| crystal | symmetry | case | functional | remark | result | expt. |
|---|---|---|---|---|---|---|
| strontium lanthanum yttrium oxide (Sr3LaY3O9) | R3, No. 146 | - | r2SCAN | - | static ε_r 18.7 | - |
| zinc indium gallium oxide (Zn4InGaO7) | P63/mmc, No. 194 | (0001) biaxial strain, ε = +2.4% | MACE-MPA-0 (machine-learned potential) | - | E(ε) − E(0) 9.676 meV atom⁻¹; average in-plane stress (tensile positive) 5.032 GPa | - |
| La2 P1 Se1 | R-3m, No. 166 | - | PBEsol | - | second-order elastic constant C13 60.18 GPa; second-order elastic constant C33 110.5 GPa; second-order elastic constant C44 63.16 GPa; direction-averaged ω_p 4.102 eV; ω_p (basal plane) 4.200 eV; ħω_p,c 3.897 eV | - |
| intermetallic VFeCoSn | F-43m, No. 216 | - | r2SCAN | doubtful | E_form -0.01 eV atom⁻¹ | - |
| copper niobium oxide (CuNbO3) | C2/m, No. 12 | (100) biaxial strain, ε = -1.5% | r2SCAN | - | cell volume per atom 13.4 Å³/atom | unstrained CuNbO3 (C2/m): volume = 13.54 Å³/atom (diffraction) |
| As4 Se5 | P21/m, No. 11 | under 1.5 GPa pressure | MACE-MPA-0+D3(BJ) (machine-learned potential) | - | cell volume per atom 26.1 Å³/atom | - |
| Rh3AsP | I212121 | +0.8% biaxial strain in the (100) plane | HISS | - | calculated energy band gap 0.00 eV | - |
| lanthanum manganese oxide (La2MnO2) | I4/mmm, No. 139 | - | PBEsol | not the ground state | E_form -1.89 eV atom⁻¹ | - |
| Cl2 F4 Rb2 Zr1 | C2/m, No. 12 | - | r²SCAN+D3(BJ) | - | electron band mass 5.13 m0 | - |
| hcp silver | P63/mmc, No. 194 | under +2.25% shear between [11-20] and [0001] | r2SCAN | - | DOS near E_F (about ±0.2 eV) 0.267 states/eV per atom; average Fermi velocity 14.19 10⁵ m/s; E(ε) − E(0) 0.444 meV atom⁻¹; shear stress component 0.508 GPa | - |
| chalcopyrite silver gallium selenide | I-42d, No. 122 | under 1.5 GPa pressure | MACE-MPA-0 (machine-learned potential) | - | lowest ω_opt(Γ) (< 0 if imaginary) 21.84 cm-1 | - |
| yttrium silver arsenide (YAgAs) | P-6m2, No. 187 | - | HSE06 | doubtful: it includes the strain energy of another functional's geometry | E_form -0.80 eV atom⁻¹ | - |
| Cs3Rb5S4 | Pm | - | optB88-vdW | - | E_form -1.22 eV atom⁻¹ | - |
| intermetallic WRh2Al | P4/mmm, No. 123 | - | r2SCAN | - | DOS near E_F (about ±0.2 eV) 0.272 states/eV per atom; average Fermi velocity 6.723 10⁵ m/s | - |
| A15 Mo3Pt | - | - | r2SCAN | - | DOS near E_F (about ±0.4 eV) 0.994 states/eV per atom; Hill-averaged shear modulus G_H 88.48 GPa; E_Hill 240.5 GPa; second-order elastic constant C11 518.0 GPa; second-order elastic constant C12 167.9 GPa; second-order elastic constant C44 53.95 GPa | - |
| Cd5 S4 Se2 Zn1 | P3m1, No. 156 | - | Stillinger-Weber (force field) | - | Hill-averaged shear modulus G_H 37.08 GPa; E_Hill 93.38 GPa; second-order elastic constant C11 117.2 GPa; second-order elastic constant C12 40.09 GPa; second-order elastic constant C13 36.41 GPa; second-order elastic constant C33 121.0 GPa | - |
| Be3Zn2Se2Te3 | R3m | - | TM | doubtful: it includes the strain energy of another functional's geometry | E_form -0.42 eV atom⁻¹ | - |
| yttrium orthovanadate | P2/c, No. 13 | in the InVO4 lattice | HSE06 | - | calculated lowest direct bandgap 3.741 eV | unstrained YVO4 (I41/amd): band gap = 3.7 eV (phosphor host, Eu activated) |
| La2YFe2RuSi6 | C2/m | - | PBEsol | - | polycrystalline longitudinal sound velocity 5.809 km s⁻¹; transverse sound velocity v_t of the polycrystalline aggregate 2.969 km s⁻¹; θ_D^el 381.2 K | - |
| LuCoH6 | R-3m | - | GAM | - | lowest ω_opt(Γ) (< 0 if imaginary) 24.73 cm-1; relative permittivity ε_r (electronic contribution, averaged over directions) 8.524; static refractive index n(0) averaged over directions 2.920; birefringence (n_e − n_o) 0.189 | - |
| Mg2LaHgP3 | P63/mmc | +2.4% uniaxial strain along [11-20], other dimensions held | CHGNet 0.3.0 (machine-learned potential) | - | E(ε) − E(0) 4.208 meV atom⁻¹; σ_uniaxial (tensile > 0) 2.306 GPa | - |
| magnesium zinc oxide (MgZnO2) | Pmn21, No. 31 | +1.6% biaxial strain parallel to (001), zero out-of-plane strain | r²SCAN+D4 | - | E(ε) − E(0) -3.639 meV atom⁻¹; average in-plane stress (tensile positive) 4.790 GPa | - |
| Au3In2Sn | R32 | - | r2SCAN | - | cell volume per atom 22.5 Å³/atom | - |
| lanthanum aluminum oxide (La3AlO) | Pm-3m, No. 221 | under +3.38% shear between [110] and [001] | r2SCAN | without LO-TO splitting | maximum zone-center phonon frequency (no LO-TO splitting) 354 cm-1 | - |